HfSn$_{3}$Se$_{8}$ (space group Pmmm) was studied in SevenNet-l3i5 (machine-learned potential) (remark: doubtful: it relaxed to a cell whose proportions differ from the given one's by over 8%), where its formation energy equals -0.4 eV/atom.
Lu$_{5}$V$_{2}$C$_{7}$ (space group Cmmm) was studied in PBE, where its formation energy equals -0.4 eV/atom.
HfGe2 (space group Cmcm) (-0.5% biaxial strain in the (001) plane) was studied in r2SCAN, where its longest distance from Ge to its first shell of neighbours equals 2.855 Å and its strain normal to the (001) plane equals 0.294 %.
Within PBE+D3(BJ), Na$_{2}$La$_{2}$SbCl$_{5}$ (space group I4/mmm) (remark: doubtful: the gap is so narrow that the bands may be crossed or inverted) is found to have a calculated band gap of 0.0 eV.
BaCu3Cr4O12 (space group R-3) was studied in PBE+U, where its volume equals 10 Å³/atom.
LiCu$_{3}$ (space group I4/mmm) was studied in PBE, where its lattice constant a equals 3.649 Å, its lattice constant c equals 7.346 Å, its density equals 6.708 g/cm³ and its mean distance to the nearest neighbour equals 2.580 Å.
WO$_{3}$ (space group Pm$\bar{3}$m) (under biaxial strain of -1.5% in the (001) plane) was studied in BLYP, where its lowest optical phonon at the zone centre (negative if imaginary) equals -318.2 cm⁻¹.
cubic double perovskite Cs$_{2}$AgInBr$_{6}$ was studied in r²SCAN+D3(BJ)+SOC, where its mean electron effective mass equals 0.21 m_e.
orthorhombic SrSnO3 (space group Pnma) was studied in r2SCAN, where its mean electron effective mass equals 0.36 m_e.
Within HSE06@PBE, cubic Ba$_{2}$BiSbO$_{6}$ ([111] axis strained uniaxially by +2%) is found to have a calculated smallest direct gap of 3.956 eV.
Within r²SCAN+D3(BJ), AsI$_{3}$ (space group R$\bar{3}$) ([1$\bar{1}$00] axis strained uniaxially by +1%) is found to have a calculated smallest direct gap of 2.415 eV.
Within CHGNet 0.3.0 (machine-learned potential), W$_{2}$MoSi$_{6}$ (space group C222) (under biaxial strain of +3% in the (001) plane) is found to have a lowest optical phonon at the zone centre (negative if imaginary) of 27.52 cm⁻¹.
Within PBEsol, NbP (space group I4$_{1}$md) (+1.5% biaxial strain in (100), no Poisson relaxation) (remark: without LO-TO splitting) is found to have a highest zone-center phonon frequency of 377 cm-1. In the lab, unstrained NbP (I41md) shows a highest zone-centre phonon of 391 cm⁻¹ (single crystal, Raman at room temperature).
Within PBE, rock-salt NaF (space group Fm-3m) (-0.75% biaxial strain in the (111) plane) is found to have a volume of 13 Å³/atom. Experimentally, unstrained NaF (Fm-3m) has a volume of 12.49 Å³/atom (341 K, diffraction).
Within r2SCAN, BC8 C is found to have a bulk modulus of 400 GPa. Experimentally, C (diamond, Fd-3m) has a bulk modulus of 443 GPa (298 K).
Within revPBE, Ga2Al3P2As3 (space group R3m) is found to have a formation energy of -0.5 eV/atom.